We ran r2SCAN on BaSr6Pd (I4/m) and found that its ΔEf is -0.13 eV per atom.
We ran r²SCANh on Lu3TaO7 (R3m) and found that its calculated lowest direct bandgap is 5.17 eV, its theoretical density is 7.91 g cm⁻³ and its energy relative to the most stable decomposition products is 164 meV per atom.
When Cu3(OH)2F4 (P21/c) is calculated with r2SCAN, the ΔEf is -1.44 eV per atom.
We ran r²SCAN+rVV10 fit to orders on CoMnPN3 (Cc) (transition: Néel) and found that its T_N^MF (total-energy mapping) is 1034 K, its Weiss temperature θ from a fit to spin-configuration energies is -1588 K, its magnon band width W_mag (fit to spin configurations) is 158 meV and its magnon speed from a fit to the energies of magnetic configurations is 44.4 km s⁻¹.
When RuRh8 (I4/mmm) (pair: Rh Ru) is calculated with PET-MAD, in a cluster expansion on structures that the potential relaxed and DFT didn't, the antisite fraction at 1000 K from an MLIP-based cluster expansion is 88.9 % and the chemical ordering energy from a cluster expansion fitted to a machine-learning potential is 8 meV per atom.
We ran r2SCAN on RbFeVO4 (I-4) and found that its calculated lowest direct bandgap is 0.55 eV.
We ran PBE on Hf3Co7B2 (R-3m) and found that its ΔEf is -0.49 eV per atom.
When Fe2S3 (Cmc21) is calculated with r²SCAN+rVV10, the theoretical density is 3.34 g cm⁻³, the energy relative to the most stable decomposition products is 116 meV per atom and the crystal binding energy relative to isolated atoms is 4.26 eV per atom. When Fe2S3 (phase not stated) is measured, the density is 4.3 g/cm³ (given as specific gravity).
When NpReB4 (Pbam) is calculated with PBEsol (remark: the magnetic order is undecided), the maximum local magnetic moment is 2.42 μ_B, the net magnetization is 0.00 T, the absolute DOS spin polarization at EF is 0.0 % and the energy of the lowest non-ferromagnetic order relative to the ferromagnetic state is -3 meV per magnetic atom.
We ran r2SCAN on V2H (P42/m) and found that its cell volume per atom is 9.9 Å³ per atom.
We ran r2SCAN on K2SnS3 (C2/m) and found that its calculated bandgap energy is 2.73 eV.
We ran r2SCAN on ZrMnAs (P4/nmm) and found that its calculated bandgap energy is 0.00 eV.
We ran a Pourbaix diagram (r²SCAN+rVV10, with tabulated energies of ions and oxides) on PtSbTe (P213) and found that its worst-case Pourbaix instability (pH = 13, E = −0.7 to 0.7 V) is 0.82 eV per atom.
When LiSb(BO3)2 (P63/m) is calculated with r2SCAN, the magnetization M is 0.00 μ_B/atom.
We ran r²SCAN+U on KCoO2 (P-3m1) and found that its cell volume per atom is 11.1 Å³ per atom. When KCoO2 (P4/nmm) is measured, the volume is 14.36 Å³/atom (diffraction).
We ran PBE on CuTa3S6 (Cmc21) (no spin) and found that its ΔEf is -1.00 eV per atom.
When Al3PSe3 (Pc) is calculated with HSE06, the magnetization M is 0.00 μ_B/atom.
We ran r²SCAN+U+rVV10 on MnNbBr6 (P312) and found that its theoretical density is 4.48 g cm⁻³ and its energy relative to the most stable decomposition products is 40 meV per atom.
When Cs4VSiP4 (P42/m) is calculated with r2SCAN (remark: the magnetic order is undecided), the magnetization M is 0.10 μ_B/atom.
We ran PBE on Ta3Os4IrB2 (P4/mbm) and found that its theoretical density is 18.28 g cm⁻³, its energy relative to the most stable decomposition products is 70 meV per atom, its crystal binding energy relative to isolated atoms is 8.20 eV per atom and its DOS(EF) is 0.33 per eV per atom.
We ran r2SCAN on Ac2AgSn (Fm-3m) and found that its theoretical density is 8.60 g cm⁻³ and its crystal binding energy relative to isolated atoms is 3.82 eV per atom.
When SrHgSbH (P3m1) is calculated with r²SCANh, the magnetization M is 0.00 μ_B/atom.
When V3O5(OH) (Cm) is calculated with r2SCAN, the magnetization M is 0.40 μ_B/atom.
We ran r2SCAN on LiTa3N4 (Pmma) and found that its magnetization M is 0.00 μ_B/atom.